Simulation summary

Within LDA, TiPdGe (space group P-62m) is found to have an energy of formation of -0.76 eV per atom.
Ba2CuH6 (space group Cmce) was studied in PBEsol, where its energy of formation equals -0.36 eV per atom.
Within r2SCAN, AlRu (space group R-3m) is found to have a volume of 13.9 Å³ per atom. When AlRu (Pm-3m) is measured, the volume is 13.39 Å³/atom (diffraction).
Within rev-vdW-DF2, Ge2TeSe (space group Pmc21) (-3.6% uniaxial strain along [100], other dimensions held) (remark: doubtful) is found to have an energy relative to the unstrained cell of 9.433 meV/atom.
Within MS2, HZO (HfZrO4) (space group Pban) is found to have a calculated smallest direct gap of 4.694 eV.
Within PBE, Sc5N4P (space group C2/m) (-1% uniaxial strain along [010]) is found to have a volume of 13.0 Å³ per atom.
Within PBEsol, 2H-copper scandium oxide (remark: without LO-TO splitting) is found to have a top optical phonon of 740 cm⁻¹.
Within revPBE, monoclinic AlNbO4 (space group C2/m) (-1.2% uniaxial strain along [100]) is found to have an energy relative to the unstrained cell of 1.087 meV/atom and a uniaxial stress, positive in tension of -2.418 GPa.
Within PBEsol, Sc2TaNbO8 (space group P2) (+2.4% uniaxial strain along [100], other dimensions held) is found to have a mean electron mass of 1.88 electron masses.
Within PBE, Ga4PAs3 (space group P3m1) (at 6 GPa) is found to have a mean electron mass of 0.15 electron masses. Experimentally, GaP0.25As0.75 (alloy, F-43m) has an electron mass of 0.15 m_e (5.7e+18 carriers per cm³, 300 K, n-type, reflectivity and Faraday rotation).
A sheet of W2S3Se was studied in PBE (remark: doubtful), where its ionization potential equals 5.31 eV.
Within PBEsol, Ga6As3PSb2 (space group P1) (-1.5% biaxial strain in the (001) plane) is found to have a hole mass (harmonic mean over directions) of 0.074 m_e, an energy relative to the unstrained cell of 5.496 meV/atom and a mean in-plane stress, positive in tension of -2.372 GPa.
hafnium diselenide (HfSe2) (space group Fm-3m) was studied in PBEsol (remark: doubtful), where its density of states within about 0.2 eV of the Fermi level equals 0.298 states/eV per atom and its mean Fermi velocity equals 5.577 10⁵ m/s.
LiCu3Al4O8 (space group C2) (-1.5% biaxial strain in the (010) plane, other dimensions held) was studied in PBEsol, where its mean distance to the nearest neighbour equals 1.793 Å, its shortest distance from Cu to its first shell of neighbours equals 1.887 Å and its longest distance from Cu to its first shell of neighbours equals 1.913 Å.
Ga4TeSe3 (space group P3m1) (+1% uniaxial strain along [0001]) was studied in HSE06@PBE, where its calculated smallest direct gap equals 1.182 eV.
CuPt-type InGaP2 (at 1.5 GPa) was studied in HSE06@PBE, where its calculated band gap equals 1.59 eV. As measured, Ga0.5In0.5P (CuPt-ordered, R3m) at ambient pressure has a band gap of 1.85 eV (298 K, ordered alloy, smallest gap observed).
Within PBEsol, Cu2CdSnO4 (space group C2/m) (+1% biaxial strain in the (001) plane) (remark: doubtful: the gap is so narrow that the bands may be crossed or inverted) is found to have a calculated band gap of 0.04 eV.
A sheet of GeSnS2Se2 was studied in PBEsol, where its ionization potential equals 5.87 eV.
Within PBE, Sc3AlN4 (space group R-3m) is found to have a bulk modulus of 208 GPa.
Within rev-vdW-DF2, Pt3CoGeSi3 (space group Pm) (-1.5% biaxial strain in the (001) plane) is found to have a density of states within about 0.2 eV of the Fermi level of 0.292 states/eV per atom.
Within vdW-DF, Pd3Al (space group Pm-3m) (remark: without LO-TO splitting) is found to have a top optical phonon of 212 cm⁻¹.
Within PBEsol, CaCu5-type LaCo5 (space group P6/mmm) (at 6 GPa) is found to have a volume of 13.2 Å³ per atom. As measured, LaCo5 (P6/mmm) at ambient pressure has a volume of 14.96 Å³/atom (diffraction).
Ta2AsP (space group Imm2) (+1% uniaxial strain along [010]) was studied in PBE, where its lattice constant a equals 3.369 Å, its lattice constant b equals 3.455 Å, its lattice constant c equals 11.56 Å, its density equals 11.55 g/cm³, its mean distance to the nearest neighbour equals 2.563 Å and its shortest distance from Ta to its first shell of neighbours equals 2.530 Å.
NaAgCl2 (space group P3m1) was studied in MACE-MPA-0 (machine-learned potential), where its bulk modulus equals 20 GPa.